Computed values

| crystal | space group | system | method | remark | result | experiment |
|---|---|---|---|---|---|---|
| H2INa | No. 11 | - | SCAN+rVV10 | - | volume 23.2 Å³ per atom | - |
| CSi7 | No. 38 | - | SCAN+rVV10 | - | density of states within about 0.2 eV of the Fermi level 0.059 states/eV per atom | - |
| Ag2ZnGeTe4 | I-42m | - | r²SCAN | - | volume 30.6 Å³ per atom | - |
| Bi3Ga2In | No. 119 | - | PET-OMAD-S (machine-learned potential) | - | formation energy 0.06 eV per atom | - |
| BaLa2Se3 | No. 164 | applied [11-20]–[0001] shear of +3.6% | HSE06 | - | theoretical band gap 0.00 eV | - |
| Ca2InO6Sb | No. 12 | +0.8% isotropic strain within the (100) plane | RS-DDH | - | theoretical band gap 4.59 eV | unstrained Ca2InO6Sb (P21/c): band gap 4.5 eV (powder, diffuse reflectance) |
| ordered In0.75Ga0.25Te0.25S0.75 | No. 6 | +1% isotropic strain within the (001) plane | PBEsol | doubtful | mean electronic relative permittivity 12.50; long-wavelength refractive index (mean over directions) 3.536 | - |
| Au4Ba2GaIn2Zn | No. 21 | +2% isotropic strain within the (001) plane | MACE-MPA-0 (machine-learned potential) | without LO-TO splitting | highest zone-center phonon frequency 132 cm⁻¹ | - |
| BaLa3 | No. 123 | - | PET-MAD-S 1.6 (machine-learned potential) | - | lowest optical phonon at the zone centre (negative if imaginary) 37.73 cm⁻¹ | - |
| GeHfO8Pb2 | No. 71 | same cell size and shape as HfSn2GeO8 | PBEsol | - | theoretical band gap 0.83 eV | - |
| CHf6NO | No. 149 | -1.5% strain applied along the [1-100] axis | vdW-DF-cx | - | density of states within about 0.2 eV of the Fermi level 0.672 states/eV per atom | - |
| AgNaRb2Se4Ti | No. 21 | P = 8 GPa | r²SCAN+D3(BJ)-ATM | - | lowest optical phonon at the zone centre (negative if imaginary) 15.52 cm⁻¹ | - |